Compound & Space group & Case & Method & Static relative permittivity & experiment \\
\hline
trigonal CdS3SeZn3 & P3m1, #156 & - & PBEsol & 10 & - \\
GaAl2PAs2 & P3m1 & at 1 GPa & PBEsol & 12 & - \\
15R-zinc sulfide & R3m, #160 & - & r2SCAN & 8 & ZnS (F-43m): static permittivity = 8.9 (300 K, oscillator fit to infrared reflectivity) \\
cubic magnesium hexafluorozirconate & - & at 20 GPa & PBE & 7 & - \\
orthorhombic GeO2Zn & Pmc21, #26 & - & PBEsol & 10 & - \\
layered lithium niobite & - & +1% biaxial (0001) strain at constant perpendicular cell length & PBE & 17 & - \\
monoclinic AlGaN2O8 & C2, #5 & - & PBE & 6 & - \\
tetragonal BrClLi6O2 & P4/mmm, #123 & ε_[001] = +1.2%, uniaxial & PBE & 15 & - \\
trigonal ordered Cd0.5Zn0.5S & P3m1, #156 & +2% biaxial strain parallel to (0001) & PBEsol & 10 & - \\
tetragonal ordered Hf0.5Zr0.5O2 & P-4m2, #115 & - & PBEsol & 55 & Hf0.5Zr0.5O2 (alloy, mixed orthorhombic/tetragonal): static permittivity = 36 (298 K, 10 nm ALD film, oxygen-rich (10 s ozone dose), 1 kHz, zero bias, small-signal capacitance) \\
MgH4ZnO4 & P2/m & +2.4% biaxial strain in the (100) plane & PBE+D3(BJ) & 9 & - \\
wurtzite MgO & P63mc & - & PBE & 6 & MgO (phase not stated): static permittivity = 9.9 (77 K, microwave) \\